| Compound | Space group | System | Functional | Remark | Result | measured |
|---|---|---|---|---|---|---|
| Ca1 O3 Sn1 | R-3 | +1.5% [1-100]/[11-20] shear strain | HSE | - | calculated minimum direct band gap 5.008 eV; median optical transition energy 10.74 eV | - |
| N1 O1 Zr3 | R-3 | +3.38% [1-100]/[0001] shear strain | DFT-LDA | - | average DOS within approximately ±0.2 eV of the Fermi level 0.492 states/eV per atom | - |
| ordered In0.25Ga0.75N | Pmm2 | - | HSE | - | calculated bandgap energy 2.0 eV | In0.25Ga0.75N (alloy, wurtzite, P63mc): band gap 2.71 eV (film, spectroscopic ellipsometry) |
| TaRuFeIn | F-43m | - | HSE | - | formation enthalpy -0.1 eV atom⁻¹ | - |
| MnCu4Hg5 | P4/mmm | +2.4% biaxial strain in the (001) plane, other dimensions held | r²SCAN | doubtful | total energy per atom referenced to zero strain 11.73 meV per atom | - |
| La1 Mn2 N1 Si2 | Cmmm | - | GGA-PBEsol | - | net magnetization 0.0 μB/atom | - |
| Rh1 Sn2 | I4/mcm | biaxially strained by -1% in the (001) plane | r²SCAN | doubtful | total energy per atom referenced to zero strain 2.718 meV per atom | - |
| MgRuCuZn | Pmmm | +2.4% biaxial strain in the (001) plane | WC | - | average DOS within approximately ±0.2 eV of the Fermi level 0.469 states/eV per atom; average Fermi velocity 4.051 10⁵ m/s; total energy per atom referenced to zero strain 11.49 meV per atom; mean in-plane stress (negative in compression) 5.376 GPa | - |
| CuAlS2 | R-3m | - | GGA-PBEsol | - | directionally averaged hole effective mass (harmonic mean) 0.693 mₑ | CuAlS2 (I-42d): hole mass 1.1 m_e (single crystal, heavy holes, topmost valence band V1, from exciton translation mass 1.0-1.3, exciton reflectivity analysis) |
| BaTlO3 | Pm-3m | - | r²SCAN | - | V/N 16 Å³/atom | - |
| As2 Au3 Lu1 | C2/m | under an applied pressure of 5 GPa | PET-OMat-S (machine-learned potential) | - | V/N 19 Å³/atom | - |
| α-SrSiO3 | C2/c | +2.4% axial strain in the [010] direction | B3PW91 | - | calculated bandgap energy 6.7 eV | - |
| Ca1 Pb1 Sn2 Te4 | P2/m | - | HSE | - | lattice constant a 7.864 angstrom; b-axis lattice constant 4.533 angstrom; length of lattice vector c 7.874 angstrom; theoretical density 6.242 g/cm^3; average nearest-neighbour interatomic distance 3.193 angstrom | - |
| AgZn2InSe4 | Pm | - | GGA-PBEsol | - | K0 57 GPa | - |
| Mg2Ga2Sn3 | P-1 | - | GGA-PBEsol | - | V/N 23 Å³/atom | - |
| C6H16Cu2N2O12 | P-1 | - | HSE06+D3(BJ) | - | V/N 9 Å³/atom | volume 9.22 Å³/atom (293 K, diffraction) |
| Ge1 Ni1 O3 | R-3 | R-3 configuration, 25% heteroatomic pairs | r²SCAN | - | V/N 10 Å³/atom | - |
| Zr2GeAs3 | P-4m2 | - | r2SCAN+rVV10 | - | formation enthalpy -0.9 eV atom⁻¹ | - |
| Bi4 Cu1 In2 Ni1 | P3m1 | with the lattice vectors of AuCuIn2Bi4 | r²SCAN | - | average DOS within approximately ±0.2 eV of the Fermi level 0.627 states/eV per atom | - |
| Hf1 Nb9 | P4/mmm | - | DFT-LDA | - | average DOS within approximately ±0.2 eV of the Fermi level 1.589 states/eV per atom | - |
| Al1 S2 | P-1 | with the lattice vectors of GaS2 | HSE06+D3 | - | average nearest-neighbour interatomic distance 2.195 angstrom; mean distance d_avg of the 4 nearest atoms from the Al site 2.280 angstrom | - |
| C1 S2 | P4_2/mnm | - | HSE06+D3 | - | V/N 31 Å³/atom | - |
| C1 Ga1 Ir3 | Pm-3m | - | HSEsol+SOC | - | calculated bandgap energy 0.0 eV | - |
| In2Al4As5Sb | P3m1 | at 4 GPa | GGA-PBEsol | - | V/N 24 Å³/atom | - |